Calculated properties

With rVV10, we obtain for rhombohedral NbS<sub>2</sub> (R3m, #160) a computed electronic band gap of 0.00 eV. Measurements on NbS2 (phase not stated) find a band gap of 0 eV (a metal, no gap).
With HSE12, we obtain for the (001) facet of orthorhombic MgH<sub>2</sub>OCl<sub>2</sub> (Pnma, #62) (5.6 Å film) a computed electronic band gap of 5.72 eV.
With HSE, we obtain for the (11-20) facet of rhombohedral RuNiCu<sub>2</sub> (R3m, #160) (3.9 Å film) a computed electronic band gap of 0.00 eV.
Calculations on BaLaNi2As2 (P-3m1) with HSEsol yield a computed electronic band gap of 0.00 eV.
Calculations on K2NiF4-type Sr<sub>2</sub>MoO<sub>4</sub> with PBEsol+DMFT yield a computed electronic band gap of 0.00 eV. When it is measured, the band gap is 0 eV (a metal, no gap).
With HSEsol, we obtain for a 2D sheet of monoclinic ordered WS<sub>1.5</sub>Se<sub>0.5</sub> (P2<sub>1</sub>/m, #11) (2 layers) a computed electronic band gap of 1.85 eV.
Calculations on the (11-20) facet of hexagonal Ti<sub>4</sub>C<sub>2</sub>GeSn (P-6m2, #187) (7.8 Å film) with GGA-PBEsol yield a computed electronic band gap of 0.00 eV.
With GGA-PBEsol, we obtain for the (11-20) surface of SrCoAsO6 (P312) (7.3 Å film) a computed electronic band gap of 0.32 eV.
Calculations on the (100) facet of monoclinic TeSe<sub>5</sub> (C2, #5) (10.5 Å film) with rev-vdW-DF2 yield a computed electronic band gap of 0.74 eV.
Calculations on tetragonal Ti<sub>3</sub>Sb (I4/mcm, #140) with HISS yield a computed electronic band gap of 0.00 eV. In experiments on Ti3Sb (phase not stated), the band gap is 0 eV (a metal, no gap).
Calculations on a (110)-cut slab of MnAu<sub>2</sub>Zn (about 9 Å thick) with GGA-PBEsol yield a computed electronic band gap of 0.00 eV.
With PBEsol+D3, we obtain for BN (F-43m) a computed electronic band gap of 4.30 eV. Experimentally, it has a band gap of 6.0 eV (cubic, uncertainty 0.5 eV, X-ray emission spectra).
Calculations on tetragonal HfWO<sub>4</sub> (I4<sub>1</sub>md, #109) with r²SCAN+D3(BJ)-ATM yield a computed electronic band gap of 0.00 eV.
With HSE, we obtain for monoclinic Ba<sub>4</sub>Mg<sub>4</sub>Si<sub>3</sub>Ge (Pm, #6) a computed electronic band gap of 0.39 eV.
Calculations on orthorhombic CuZn<sub>2</sub>Al (Pmmn, #59) with HSE yield a computed electronic band gap of 0.00 eV.
Calculations on the (101) facet of tetragonal Mg<sub>2</sub>PdSn<sub>2</sub> (I4<sub>1</sub>/amd, #141) (9.1 Å film) with HSE yield a computed electronic band gap of 0.00 eV.
With HSE, we obtain for the (11-20) facet of trigonal PdAu<sub>3</sub>In<sub>3</sub>Sn<sub>3</sub> (P3m1, #156) (6.7 Å film) a computed electronic band gap of 0.00 eV.
Calculations on the (010) facet of monoclinic ordered CdS<sub>0.75</sub>Te<sub>0.25</sub> (Cm, #8) (10.6 Å film) with HSE yield a computed electronic band gap of 2.37 eV.
With LDA, we obtain for the (010) facet of orthorhombic TiCo<sub>6</sub>Al<sub>5</sub> (Cmmm, #65) (12.0 Å film) a computed electronic band gap of 0.00 eV.
With HSE, we obtain for the (010) facet of monoclinic ordered InAs<sub>0.4</sub>Sb<sub>0.6</sub> (Cm, #8) (6.7 Å film) a computed electronic band gap of 0.79 eV. Experimentally, bulk InAs0.4Sb0.6 (alloy, F-43m) has an optical gap of 0.1 eV (298 K, approximate composition of gap minimum; may be raised by Moss-Burstein shift, optical absorption).
Calculations on cubic Ag<sub>6</sub>SbAsO<sub>8</sub> (P23, #195) with GGA-PBEsol yield a computed electronic band gap of 0.00 eV.
Calculations on the (010) facet of monoclinic PdAu<sub>6</sub>In<sub>2</sub> (C2/m, #12) (6.2 Å film) with HSEsol yield a computed electronic band gap of 0.00 eV.
Calculations on rhombohedral LiFePb<sub>2</sub>O<sub>6</sub> (R3, #146) with LDA+U (remark: doubtful: the result may owe much to the strain of another method's geometry) yield a computed electronic band gap of 0.00 eV.
With HSE, we obtain for the (110) facet of tetragonal Rh<sub>2</sub>ZnGe (P4/mmm, #123) (6.4 Å film) a computed electronic band gap of 0.00 eV.
Calculations on monoclinic RhNbO<sub>4</sub> (P2/c, #13) with GGA-PBEsol yield a computed electronic band gap of 0.35 eV.
Calculations on the (100) facet of orthorhombic NbWMo<sub>2</sub> (Immm, #71) (9.5 Å film) with HISS yield a computed electronic band gap of 0.00 eV.
Calculations on the (010) surface of Cd5S2SeTe2 (Cm) (4.3 Å film) with LDA yield a computed electronic band gap of 2.06 eV.
Calculations on Cu3Ge (Pm-3m) with LDA yield a computed electronic band gap of 0.00 eV.
Calculations on cubic NiBiSe (P2<sub>1</sub>3, #198) with HISS yield a computed electronic band gap of 0.00 eV.
Calculations on the (11-20) facet of trigonal LaAuAsH (P3m1, #156) (13.0 Å film) with HSE yield a computed electronic band gap of 0.42 eV.
Calculations on Ti8Ir2AgAu (I4/mmm) with GGA-PBEsol yield a computed electronic band gap of 0.00 eV.
Calculations on rhombohedral ordered InP<sub>0.8</sub>As<sub>0.2</sub> (R-3m, #166) with HSE yield a computed electronic band gap of 0.00 eV.